DFT results

CeFeGe2 in Cmcm / r2SCAN+rVV10 / calculated band gap: 0.00 eV
MnFe in Cmmm / DFT (PBEsol) (remark: doubtful) / calculated band gap: 0.00 eV
MgNiGaO4 in Imma, ε_biax = +0.5% in the (100) plane / DFT (PBEsol) / calculated band gap: 0.00 eV
Sr2ZnSb2 in Cmc21 / DFT (PBEsol) / calculated band gap: 0.33 eV
InAlO3 in R3c, -3% biaxial strain in the (10-10) plane, other dimensions held / GW (G0W0@HSE06) / calculated band gap: 5.07 eV
Cd2Sn2Sb3P in C2 / DFT (r2SCAN) (remark: doubtful: so small a gap may close between the k-points) / calculated band gap: 0.08 eV
manganese disulfide (MnS2) in P63mc / LDA+SOC / calculated band gap: 0.00 eV [expt.: MnS2 (Pa-3): band gap = 2.0 eV (approximate value quoted from Zhou et al.)]
LaCuS3 in R-3c / v2-sregTM / calculated band gap: 0.00 eV
TiCu6Al6 in Immm / vdW-DF-cx / calculated band gap: 0.00 eV
KHgNO3Cl2 in P63/mmc / DFT (PBEsol) / calculated band gap: 3.11 eV
NiGaF5 in Immm / PBEsol+DMFT / calculated band gap: 6.78 eV
K2NaGeOF5 in I4mm / GW (G0W0@r2SCAN) / calculated band gap: 7.29 eV
NbMoW2Ru4Co8 in I4mm, at 7.5 gigapascals / DFT-LDA / calculated band gap: 0.00 eV
Nb2SnTe6 in C2/m / HSE12s+SOC / calculated band gap: 0.00 eV
GaBN2 in P3m1 / GW (G0W0@r2SCAN) / calculated band gap: 4.98 eV
Nb2Se3 in P21/m, +3.6% biaxial strain in the (100) plane / hybrid DFT (HSE06) / calculated band gap: 0.00 eV [expt.: unstrained Nb2Se3 (P21/m): band gap = 0 eV (a metal, no gap)]
pyrite-type GeN2 / DFT (PBEsol) / calculated band gap: 2.39 eV
CdZnSnO4 in Pmma, uniaxial ε_[001] = -3%, ε_⊥ = 0 / DFT (PBEsol) / calculated band gap: 0.68 eV
ordered PbSe0.5Te0.5 in R-3m / DFT-LDA / calculated band gap: 0.53 eV [expt.: PbSe0.5Te0.5 (alloy, Fm-3m): band gap = 0.3 eV (300 K, optical gap)]
ScAuSn in P-62m / HSE12s / calculated band gap: 0.00 eV
Ba2TiO2S2 in P21/m / vdW-DF-C09 / calculated band gap: 2.46 eV
A15 trimolybdenum silicide, -1.5% uniaxial strain parallel to [001] / hybrid DFT (HSE06) / calculated band gap: 0.00 eV [expt.: unstrained Mo3Si (Pm-3n): band gap = 0 eV (a metal, no gap)]
YCuO3 in R-3c, ε_biax = -0.8% in the (0001) plane / MS-PBEl / calculated band gap: 0.00 eV
Ta7Cr in R-3m / DFT-LDA / calculated band gap: 0.00 eV